Computed values

[PBE0] ordered Mg₀.₇₅Zn₀.₂₅O (R3̄m): calculated smallest direct gap = 5.649 eV
[r2SCAN+D3(BJ)-ATM+SOC] Li2ZrTeO6 (R3), +0.8% biaxial strain in the (0001) plane: calculated smallest direct gap = 4.107 eV
[r2SCAN] ordered PbS₀.₂₅Se₀.₇₅ (Pmmm): calculated smallest direct gap = 0.594 eV
[r2SCAN] ordered Sc₀.₅In₀.₅N (R3̄m), +3% equibiaxial strain in (101̄0), other strain components zero: calculated smallest direct gap = 2.448 eV
[PBEsol] ordered Sc₀.₅Al₀.₅N (P4/mmm), ε_biax = -2.4% in the (100) plane: calculated smallest direct gap = 0.354 eV
[HSE06@PBE] ordered In₀.₅Al₀.₅N (R3̄m), ε_biax = +1% in the (0001) plane: calculated smallest direct gap = 3.352 eV [measured: In0.5Al0.5N (alloy, wurtzite, P63mc): optical gap = 2.56 eV (film, sputtered on sapphire, degenerate n-type 10^20-10^21 cm-3, Burstein-Moss shifted)]
[PBEsol] magnesium germanium diarsenide (Pna2₁): calculated smallest direct gap = 0.751 eV
[HSE06+D3(BJ)] M-type LuTaO4 (C2/c): calculated smallest direct gap = 5.847 eV
[GW (G0W0 from PBE)] Al₃As₂Sb (P3m1), under uniaxial strain of +1.5% in the [0001] direction, other dimensions fixed: calculated smallest direct gap = 1.185 eV
[B3LYP] AgCu₇O₄ (P2/m): calculated smallest direct gap = 2.263 eV
[LAK] ordered Si₀.₃₇₅Ge₀.₆₂₅ (Pmm2), ε_biax = +0.75% in the (100) plane: calculated smallest direct gap = 1.125 eV
[PBEsol] YBiSbO4Br (I4/mmm), +1.5% biaxial strain in the (001) plane, other dimensions held: calculated smallest direct gap = 1.430 eV
[PBE] K2TaNbO6 (Pmm2), +1.2% shear strain between [001] and [100] (remark: doubtful: the cells may differ in a second way, such as a distortion that only some of them made, so their differences needn't come from the stated change): calculated smallest direct gap = 2.260 eV
[LDA] Hf₂ZrSnO₈ (P1), under uniaxial strain of +2.4% in the [001] direction, other dimensions fixed: calculated smallest direct gap = 3.383 eV
[PBEsol0] Hf₃SnO₈ (P4/mmm): calculated smallest direct gap = 3.725 eV
[GW (G0W0 from PBEsol)] ordered Si₀.₅Ge₀.₅O₂ (Cmmm): calculated smallest direct gap = 5.571 eV
[PBEsol] zinc blende cadmium(II) sulfide: calculated smallest direct gap = 1.008 eV [measured: band gap = 2.42 eV (sphalerite, 298 K)]
[PBEsol0] orthorhombic Cu₃AsS₄, ε_biax = -1.6% in the (001) plane: calculated smallest direct gap = 1.807 eV [measured: unstrained Cu3AsS4 (Pmn21): smallest direct gap = 1.44 eV (optical and photocurrent spectra)]
[r2SCAN0] ordered ScIn₀.₅Ga₀.₅O₃ (P6̄m2): calculated smallest direct gap = 5.348 eV
[HSE06] TlGa3AlP5 (R3m): calculated smallest direct gap = 1.431 eV
[PBE] ZrTiSe4 (P-4m2) (remark: doubtful: the gap is so narrow that the bands may be crossed or inverted): calculated smallest direct gap = 0.094 eV
[HSE06@PBE] molybdenum(IV) telluride, free-standing 2D crystal: calculated smallest direct gap = 1.515 eV
[r2SCAN] SrLa₂TiO₆ (R32): calculated smallest direct gap = 2.517 eV
[HSE06@PBE] SrBrI (P3m1): calculated smallest direct gap = 5.036 eV [measured: SrBrI (Pnma): optical gap = 5.7 eV (78 K)]
[HSE06] HfPN₃ (Amm2): calculated smallest direct gap = 1.835 eV
[PBE] zirconium(IV) silicate (Cmmm): calculated smallest direct gap = 1.423 eV
[LDA] Pb₂SnTiO₆ (P4/mmm), P = 9 GPa: calculated smallest direct gap = 1.743 eV
[HSE06@PBE] orthorhombic germanium(II) sulfide (Pnma), uniaxial [001] strain of -2%: calculated smallest direct gap = 1.738 eV [measured: unstrained GeS (Pnma): smallest direct gap = 1.7 eV (single crystal, 20 K, photoreflectance)]
[r2SCANh] ordered Ba₂Zr₀.₅Ti₀.₅SnO₆ (I4/mmm), ε_biax = +2% in the (100) plane: calculated smallest direct gap = 3.266 eV
[LDA] ordered Sn₀.₅Ge₀.₅S₀.₅Se₀.₅ (Pm), ε_biax = +1.5% in the (001) plane: calculated smallest direct gap = 0.960 eV
[HSEsol] ordered SbBrCl₀.₅I₁.₅, free-standing 2D crystal: calculated smallest direct gap = 3.135 eV
[HSE06@PBE] ordered ZnSn₀.₅Ge₀.₅O₃ (R3), ε_biax = +3% in the (101̄0) plane: calculated smallest direct gap = 2.436 eV